First-principles data

Calculations on Si₉C in R3m, rhombohedral with PBEsol yield a density of states within about 0.2 eV of the Fermi level of 0.071 states/eV per atom. With r2SCAN, we obtain for the (10-10) facet of hcp elemental ruthenium (9.3 Å slab) a density of states within about 0.2 eV of the Fermi level of 1.243 states/eV per atom. Calculations on In5Al3AsPSb6 in Pm with PBEsol yield a mean distance from As to its 4 nearest neighbours of 2.600 Å and a mean distance from P to its 4 nearest neighbours of 2.510 Å. With LDA, we obtain for the (11-20) facet of SrCdSnH₂ in P3m1, trigonal (7.1 Å slab) an ionization energy of 4.62 eV. Calculations on the (010) facet of GeSi₂N₄ in P2₁/m, monoclinic (7.4 Å slab) with PBE (remark: doubtful: it includes the strain energy of another functional's geometry) yield a surface energy of 2.40 J/m². Calculations on a Zn-on-Al substitution (Zn_Al) (next to 8 Al and 4 W) in NbWAl₆ in P4/mmm, tetragonal (4.17% Zn doping) with r2SCAN yield a lattice constant a of 3.814 Å, a lattice constant c of 8.400 Å, a mean distance from the doped site to its 12 nearest neighbours of 2.789 Å and a change in volume per atom of -0.268 %. With MACE-MPA-0 (machine-learned potential), we obtain for a neutral Ca-on-Sb antisite in CaMn2Sb2 in P-3m1 (under -2.4% of biaxial strain in the (0001) plane (on the ordered crystal's own axes), 30-atom cell, from the pure elements) a formation energy of 3.04 eV. Calculations on a neutral In vacancy in zinc-blende InAs in F-43m (32-atom cell) with r2SCAN (remark: doubtful: the moment doesn't fit the electron count, so bands are partly filled on this k-mesh) yield a net spin moment of the cell of 1.889 μB and a largest spin moment on one atom of 0.163 μB. Calculations on the (11-20) surface of α-Ti in P63/mmc (7.3 Å film) with PBE yield a mean distance to the nearest neighbour of 2.750 Å, a distance between the film's outermost nuclei of 5.638 Å and a shortest distance between two atoms of 2.732 Å. With PBEsol, we obtain for a 2D sheet of Ge₃H (bromine replacing the outermost hydrogen) an electron affinity of 5.19 eV. With WC, we obtain for a P-on-S substitution (P_S) (site 4 of 4) in MgCd₂S₂Se in P3m1, trigonal (6.25% P doping) (remark: doubtful: the moment doesn't fit the electron count, so bands are partly filled on this k-mesh) a computed widest gap near the Fermi level of 0.981 eV and a computed gap between filled and empty levels of 0.000 eV. Calculations on P substituting for C in a sheet of C (1 in 32) with LDA (remark: doubtful: the moment doesn't fit the electron count, so bands are partly filled on this k-mesh) yield a net spin moment of the cell of 0.767 μB and a largest spin moment on one atom of 0.047 μB. With Stillinger-Weber (force field), we obtain for HgZnSeTe in P3m1, trigonal a volume of 27.7 Å³ per atom. Calculations on In substituting for Zn in Li4Zn4As3P in P-43m (1 in 8) with AM05 yield a computed widest gap near the Fermi level of 0.574 eV and a computed gap between filled and empty levels of 0.000 eV. With r2SCAN+D3(BJ), we obtain for a neutral Y vacancy (V_Y) (site 2 of 2) in bixbyite yttrium sesquioxide (O-rich case, periodic cell with 40 atoms) a formation energy of 5.43 eV. With r2SCAN, we obtain for the (110) facet of SnS₂ (stannic sulfide) in I-42d, tetragonal (7.8 Å slab) a surface energy of 0.61 J/m². With PBEsol, we obtain for a neutral Zr vacancy (V_Zr) (site 1 of 2) in HfZr₃O₈ in P-42m, tetragonal (periodic cell with 24 atoms) a mean outward shift of the defect site's first shell of neighbours of 0.056 Å and a largest shift of a host atom of 0.290 Å. With LDA, we obtain for a 2D sheet of CdMnCl₄ in C2/m, monoclinic (2 monolayers) an electron affinity of 4.86 eV. Calculations on the (11-20) facet of NbVCO in R3m, rhombohedral (4.6 Å slab) with r2SCAN yield a work function of 3.58 eV. Calculations on a neutral O vacancy (site 2 of 2) in 4H-BaRuO3 in P63/mmc (40-atom cell) with PBEsol yield a mean outward shift of the defect site's first shell of neighbours of -0.072 Å and a largest shift of a host atom of 0.198 Å. Calculations on the (111) facet of vacancy-ordered double perovskite cesium hexabromostannate(IV) (6.2 Å slab) with PBEsol yield an ionization energy of 6.31 eV. Calculations on the (0001) facet of beta-trigermanium tetranitride (7.7 Å slab) with RPBE+D3 (remark: doubtful: it includes the strain energy of another functional's geometry) yield a surface energy of 2.11 J/m². Calculations on Sn₂CGe in R3m, rhombohedral with RPBE yield a density of states within about 0.4 eV of the Fermi level of 0.190 states/eV per atom. Calculations on AlIn3GaP5 in Pm with PBE yield a formation energy of -0.33 eV per atom. With HSE06@PBE, we obtain for the (11-20) facet of InGaAlAs₃ in P3m1, trigonal (6.2 Å slab) a computed smallest direct gap of 1.213 eV. Calculations on LaY3Se4 in Pm-3m with LDA yield a density of 6.319 g/cm³, a mean distance to the nearest neighbour of 2.872 Å, a lattice constant a of 5.745 Å, a mean distance from La to its 6 nearest neighbours of 2.872 Å and a mean distance from Y to its 6 nearest neighbours of 2.872 Å. Calculations on RhAsI in P3m1 with PBE yield a density of states within about 0.2 eV of the Fermi level of 0.470 states/eV per atom and a mean Fermi velocity of 5.256 10⁵ m/s. With r2SCAN+D4, we obtain for the (111) facet of SrH₂ (strontium dihydride) in Fm-3m, cubic (16.9 Å slab) (remark: doubtful: it includes the strain energy of another functional's geometry) a surface energy of 0.41 J/m². Calculations on a 2D sheet of GaS (gallium monosulfide) in P6₃mc, hexagonal (2 monolayers) with PBE+D3(BJ) yield a computed band gap of 2.07 eV. As measured, GaS (2H hexagonal, P63/mmc) has a band gap of 2.7 eV (few layers, 5 layers, spectroscopic imaging ellipsometry). With PBE, we obtain for the (11-20) surface of TiMoC in P3m1 (6.0 Å film) a density of states within about 0.2 eV of the Fermi level of 0.864 states/eV per atom. Calculations on NiCu₂ in I4/mmm, tetragonal with PW91 yield a formation energy of 0.03 eV per atom. With PBE, we obtain for the (010) surface of TiIrO4 in Cmmm (6.5 Å film) a work function of 6.02 eV.